How well do first-principles methods describe beta-MgMoO4 (C2/m)?

Band gap. Experiment gives 4.97 eV (optical gap, the energy at which the edge's Urbach tails converge, from 100 to 500 K, by optical absorption, on a single crystal). Calculations give 6.50 eV with GW (G0W0@r²SCAN), 3.75 eV with PBE+U, 4.48 eV with mBJ, 3.64 eV with vdW-DF3-opt2, 4.08 eV with SCAN, 3.74 eV with revPBE, 5.20 eV with HSE06, 3.67 eV with LDA, 3.65 eV with rev-vdW-DF2, 4.11 eV with r2SCAN, 3.73 eV with BEEF-vdW, 3.70 eV with PBE, 6.17 eV with PBE0 and 3.68 eV with PBEsol.

Static dielectric constant. Experiment gives 7.07 (ceramic, at microwave frequency). Calculations give 7.2 with HSE06, 6.9 with r²SCAN0 and 7.08 with r2SCAN.

Formation energy. In the lab it is -329.9 kcal/mol, or -2.384 eV/atom (formation enthalpy, 298 K). Calculations give -2.492 eV/atom with PET-MAD (a learned potential that was trained on r²SCAN), at its own relaxed structure and not DFT's, -2.348 eV/atom with HSEsol, -2.551 eV/atom with B3LYP, -2.338 eV/atom with PBEsol, -2.443 eV/atom with r²SCAN0, -2.696 eV/atom with vdW-DF2, -2.492 eV/atom with r2SCAN, -2.363 eV/atom with BEEF-vdW, -2.324 eV/atom with PBE, -2.443 eV/atom with rev-vdW-DF2, -2.318 eV/atom with HSE06, -2.565 eV/atom with LDA, -2.329 eV/atom with PBE0 and -2.363 eV/atom with BEEF-vdW, with its ensemble's spread.

Volume. Measurements give 13.23 Å³/atom (293 K, diffraction). Calculations give 13.11 Å³/atom with HSEsol, 13.23 Å³/atom with SCAN, 13.39 Å³/atom with LAK, 13.38 Å³/atom with PET-MAD (a learned potential that was trained on r²SCAN), at its own relaxed structure and not DFT's, 13.74 Å³/atom with rVV10, 13.45 Å³/atom with PBE0, 13.45 Å³/atom with HSE06, 13.59 Å³/atom with rev-vdW-DF2, 13.9 Å³/atom with PBE, 13.43 Å³/atom with PET-OMAD-S (machine-learned potential), 13.91 Å³/atom with PBE+U, 13.37 Å³/atom with PBEsol, 13.38 Å³/atom with r2SCAN and 12.87 Å³/atom with LDA.